First-principles data

## barium strontium titanium oxide (BaSr2Ti3O9) (P-3m1), under biaxial strain of +1% in the (0001) plane
mBJ results
harmonic average of the effective mass of holes over crystal directions: 1.415 m₀

## Ca3BN3 (P4/mmm)
DFT-PBEsol results
remark: doubtful
harmonic average of the effective mass of holes over crystal directions: 0.621 m₀

## ordered Rb0.5K0.5CaF3 (Fm-3m), +3% strain along [001], no Poisson relaxation
DFT-PBE results
remark: doubtful
harmonic average of the effective mass of holes over crystal directions: 3.939 m₀

## Zr3SiO8 (P-43m), uniaxial strain ∥ [110]: +2.4%
GLLB-SC results
remark: doubtful
harmonic average of the effective mass of holes over crystal directions: 3.923 m₀

## HfHgCO (P3m1)
optB88-vdW results
remark: doubtful: the gap is so narrow that the bands may be inverted
harmonic average of the effective mass of holes over crystal directions: 1.266 m₀

## GeTiO3 (R-3), -3% biaxial strain in (0001), no Poisson relaxation
vdW-DF2 results
harmonic average of the effective mass of holes over crystal directions: 0.718 m₀
E_strained − E_unstrained: 20.01 meV/atom
⟨σ_∥⟩ (tension positive): -7.542 GPa

## ordered CuIn0.75Al0.25O2 (P2/m), uniaxial strain ∥ [001]: +1%
DFT-PBEsol results
remark: doubtful
harmonic average of the effective mass of holes over crystal directions: 1.578 m₀

## indium aluminum oxide (InAlO3) (R32), uniaxial strain ∥ [1-100]: +0.75%
DFT-PBEsol results
remark: doubtful
harmonic average of the effective mass of holes over crystal directions: 1.661 m₀

## ordered Ge0.25Si0.75O2 (C2)
DFT-PBE results
harmonic average of the effective mass of holes over crystal directions: 2.442 m₀

## 2H-WSe2 (P63/mmc)
DFT-PBE results
harmonic average of the effective mass of holes over crystal directions: 0.896 m₀
measured: WSe2 (monolayer, P63/mmc): hole mass 0.45 m_e (monolayer, temperature dependence of Shubnikov-de Haas oscillation amplitude)

## ordered GaTe0.25Se0.375S0.375 (P3m1)
r2SCAN+rVV10 results
harmonic average of the effective mass of holes over crystal directions: 0.275 m₀

## ordered Cd0.5Hg0.5BeSe2 (P3m1)
LAK results
harmonic average of the effective mass of holes over crystal directions: 0.430 m₀

## ideal beta-cristobalite SiO2
DFT (LDA) results
remark: doubtful
harmonic average of the effective mass of holes over crystal directions: 1.523 m₀

## SnGe2SiO8 (Cmm2), +2% biaxial strain in the (001) plane, other dimensions held
DFT-PBE results
harmonic average of the effective mass of holes over crystal directions: 1.493 m₀
E_strained − E_unstrained: 8.795 meV/atom
⟨σ_∥⟩ (tension positive): 7.157 GPa

## ordered AlSe0.75S0.25 (P3m1)
DFT (LDA) results
harmonic average of the effective mass of holes over crystal directions: 0.406 m₀

## ordered ZnS0.2Se0.4Te0.4 (Imm2), -2.4% strain along [100], no Poisson relaxation
DFT-r2SCAN results
harmonic average of the effective mass of holes over crystal directions: 0.281 m₀
E_strained − E_unstrained: 5.070 meV/atom
uniaxial stress σ (positive in tension): -2.723 GPa

## BaSrHf2O6 (P4/mmm), +6.75% shear strain between [001] and [110]
DFT-r2SCAN results
harmonic average of the effective mass of holes over crystal directions: 1.346 m₀
E_strained − E_unstrained: 18.99 meV/atom
τ_shear: 6.388 GPa

## TaSbO5 (I4mm), at p = 10 GPa
DFT-PBE results
remark: doubtful
harmonic average of the effective mass of holes over crystal directions: 1.491 m₀

## alpha-GaPO4, under biaxial strain of +1.5% in the (0001) plane
DFT-PBEsol results
remark: doubtful: the differences between the cells may be largely numerical noise or rounding
harmonic average of the effective mass of holes over crystal directions: 5.411 m₀

## cesium gold oxide (CsAuO) (Cmcm)
RPBE+D3 results
remark: doubtful
harmonic average of the effective mass of holes over crystal directions: 2.159 m₀

## GeSi2O6 (C2)
DFT-PBE results
remark: doubtful
harmonic average of the effective mass of holes over crystal directions: 3.449 m₀

## cesium rubidium lead iodide (Cs2RbPb3I9) (P-3m1)
DFT-PBEsol results
harmonic average of the effective mass of holes over crystal directions: 0.148 m₀

## ordered Hf0.75Zr0.25S0.75Se1.25 (P3m1), under biaxial strain of +2.4% in the (0001) plane
PBE+D3(BJ) results
harmonic average of the effective mass of holes over crystal directions: 0.340 m₀
E_strained − E_unstrained: 11.86 meV/atom
⟨σ_∥⟩ (tension positive): 3.315 GPa

## molybdenum oxide (MoO3), two-dimensional (2D) nanosheet
GLLB-SC results
harmonic average of the effective mass of holes over crystal directions: 1.380 m₀